C<sub>7</sub>H<sub>10</sub>O<sub>4</sub>S<sub>2</sub> [Cc, No. 9] | r2SCAN+rVV10 | volume per atom: 10.0 Å³/atom; vs measured: volume 10.67 Å³/atom (298 K, diffraction)
CrHfGe<sub>2</sub> [Pbam, No. 55] | DFT (r2SCAN) | volume per atom: 16.1 Å³/atom
In<sub>2</sub>Pt<sub>3</sub>Mg<sub>3</sub> [P6<sub>3</sub>/mcm, No. 193] | DFT (r2SCAN) | volume per atom: 18.8 Å³/atom
AlInCaSr [F-43m, No. 216] | DFT (r2SCAN) | volume per atom: 29.5 Å³/atom
cesium tetrachloroplatinate(II) [P4/mmm, No. 123] | r2SCAN+rVV10 | volume per atom: 35.5 Å³/atom; vs measured: Cs2PtCl4 (Cmcm): volume 37.50 Å³/atom (diffraction)
KCs<sub>2</sub>Te<sub>3</sub> [Cmcm, No. 63] | r2SCAN+rVV10 | volume per atom: 47.4 Å³/atom
Cd<sub>3</sub>Se<sub>2</sub>O<sub>6</sub>Cl<sub>2</sub> [C2/m, No. 12] | DFT (r2SCAN) | volume per atom: 17.4 Å³/atom
Y3CuGe3 [C2/m] | DFT (r2SCAN) | volume per atom: 20.9 Å³/atom